Computed values

ZrO2SCl4 (P-1)
functional: r²SCAN+rVV10
volume: 23.4 Å3/atom

Zn5Ba (Cmcm)
functional: r2SCAN meta-GGA
volume: 19.6 Å3/atom

CrSiP (C2/m)
functional: r2SCAN meta-GGA
volume: 12.9 Å3/atom

Cd4AgRbAs2 (R-3m)
functional: r2SCAN meta-GGA
volume: 27.2 Å3/atom

CuBaSbSe3 (P21/m)
functional: HSE06 hybrid DFT
volume: 27.3 Å3/atom

TlScLi2 (Fm-3m)
functional: r2SCAN meta-GGA
volume: 17.8 Å3/atom

ZnCN2 (R-3m)
functional: r²SCAN+rVV10
volume: 10.5 Å3/atom
experiment: ZnCN2 (I-42d): volume = 13.16 Å³/atom (293 K, diffraction)

Hg2I3Cl (C2)
functional: HSE06+D3
volume: 35.7 Å3/atom